Calculated properties

| Formula | Space group | Case | Functional | Result | expt. |
|---|---|---|---|---|---|
| Ca6Ni8Zn15 | Fm-3m | - | the learned potential PET-OMATPES, at its own relaxed structure and not DFT's | MLIP-relaxed volume 16.22 Å^3/atom; MLIP formation energy (MLIP-relaxed structures) -0.253 eV atom⁻¹; ΔE_MLIP vs. competing phases (all phases MLIP-relaxed) 54 meV atom⁻¹ | - |
| cubic perovskite rubidium calcium hydride | - | - | derived from G0W0 with the Bethe-Salpeter equation (from r2SCAN) | computed absolute deviation of the optical gap from 5.2 eV 0.19 eV | - |
| calcium nickel nitride Ca₂NiN₂ | I4/mmm | - | r2SCAN+rVV10 | net magnetization 0.00 Bohr magnetons per atom | - |
| BiTeI | P3m1 | - | G0W0 with spin-orbit coupling | computed VBM–CBM gap 0.72 eV | band gap = 0.38 eV (trigonal layered ambient-pressure phase) |
| intermetallic LiNiPd₂ | Cmmm | double counting: fixed, kelvin: 600 | PBEsol+DMFT at 600 K with a fixed double counting, paramagnetic | Sommerfeld parameter γ per f.u. in dynamical mean-field theory (DMFT) 24.3 mJ/(mol K²) | - |
| KCr₂O₂N | R3̄m | - | r2SCAN meta-GGA | site magnetic moment (max.) 2.41 Bohr magnetons; μ_0M 0.00 T; lowest energy among non-FM spin configurations, referenced to FM -130 meV per magnetic atom | - |
| NaPuF4 | P-6 | - | r2SCAN meta-GGA | density 7.09 g/cm³; E_compound − E_competing phases 23 meV atom⁻¹; cohesive energy (E_coh) 5.06 eV atom⁻¹ | - |
| barium cobalt oxide BaCo₂O₄ | P2₁/m | - | HSE06 hybrid DFT | computed VBM–CBM gap 3.78 eV | - |
| KTl2AlF6 | Fm-3m | - | DFT (PBE) | average volume per atom 17.2 Å^3/atom | - |
| Cu₃VTeS₃ | R3m | - | r2SCAN meta-GGA | average volume per atom 20.8 Å^3/atom | - |
| intermetallic Gd₂AgAu₂ | Immm | - | r2SCAN meta-GGA | site magnetic moment (max.) 7.20 Bohr magnetons; μ_0M 1.53 T; magnitude of the spin polarization at the Fermi level 24 %; lowest energy among non-FM spin configurations, referenced to FM 34 meV per magnetic atom | - |
| SiCl2 | Pnma | - | r2SCAN+rVV10 | density 2.02 g/cm³; E_compound − E_competing phases 75 meV atom⁻¹; cohesive energy (E_coh) 3.66 eV atom⁻¹ | - |